Simulation summary

AM05 gives Ba2CaB2O6 in C2/m a calculated band gap of 4.18 eV.

revPBE gives zinc-blende GaN in F-43m, No. 216 a volume of 12.3 A^3/atom. When GaN (P63mc) is measured, the volume is 11.52 Å³/atom (diffraction).

PBE predicts that InGaAlP3 in Imm2 (+2% biaxial strain in the (001) plane) has a volume of 23.2 A^3/atom.

rev-vdW-DF2 predicts that BP in P-6m2, No. 187 (-2% biaxial strain in the (0001) plane) has a m_e* of 0.31 m_e. Experiment gives unstrained BP (zincblende, F-43m) an electron mass of 0.67 m_e (300 K).

EAM (force field) gives Au3Fe in C2/m, No. 12 an isotropic shear modulus μ (Hill approximation) of 42.71 GPa, a VRH Young's modulus of 118.5 GPa, a Poisson's ratio (Hill) of 0.388, a polycrystalline longitudinal sound velocity of 3.664 km s⁻¹, a transverse elastic wave velocity in the polycrystal of 1.570 km s⁻¹ and a Debye temperature derived from elastic moduli of 211.9 K.

rSCAN predicts that ZrSi in Cmmm, No. 65 (started as Pmm2) has a volume of 18.2 A^3/atom. Experiment gives ZrSi (Cmcm) a volume of 17.49 Å³/atom (diffraction).

PBEsol gives PbSe2O5 in P2_1/c, No. 14 (-1% uniaxial strain along [010]) a hole eff. mass (directional harmonic avg.) of 1.462 m_e, a ΔE vs. the undeformed cell of 0.492 meV per atom and a uniaxial tensile stress (negative in compression) of -0.755 GPa.

SevenNet-l3i5 (machine-learned potential) gives RuCo5Cu in P-6m2, No. 187 a volume of 11.7 A^3/atom.

rev-vdW-DF2 predicts that MoPtSeTe3 in P3m1, No. 156 has a density of 8.560 g cm⁻³, a mean nearest-neighbour distance of 2.681 angstrom, a unit cell dimension a of 3.604 angstrom, a length of lattice vector c of 12.98 angstrom and a mean bond length between the Pt site and its 6 nearest neighbours of 2.640 angstrom.

PBEsol gives GaAlAs2 in P3m1, No. 156 (+2% biaxial strain in the (0001) plane) (remark: without LO-TO splitting) a highest phonon wavenumber at q = 0 (without LO–TO splitting) of 346 cm⁻¹.

r2SCAN predicts that YAlO3 in R-3c has a calculated band gap of 5.73 eV.

PET-OMAD-S (machine-learned potential) gives B2 PdLi (+1% biaxial strain in the (001) plane) a ΔE vs. the undeformed cell of 0.715 meV per atom and a ⟨σ_∥⟩ (tension positive) of 0.907 GPa.

PBE gives La4CoCd in F-43m, No. 216 a maximum atom-resolved spin moment of 0.000 μ_B.

LDA gives Sn2GeSe6 in P-31m, No. 162 (remark: without LO-TO splitting) a highest phonon wavenumber at q = 0 (without LO–TO splitting) of 262 cm⁻¹.

PBEsol gives MoSi2C3 in P3m1 (+0.5% biaxial strain in the (0001) plane) a unit cell dimension a of 3.103 angstrom, a length of lattice vector c of 16.13 angstrom, a density of 4.648 g cm⁻³, a mean nearest-neighbour distance of 1.916 angstrom, a minimum first-shell coordination distance d_min of Si of 1.873 angstrom and a distance from Si to its farthest first-shell neighbor of 1.954 angstrom.

PBE predicts that ZnSnO3 in P2/c (-3% biaxial strain in the (001) plane) has a lowest optical phonon frequency at Γ (imaginary shown as negative) of 51.84 cm⁻¹.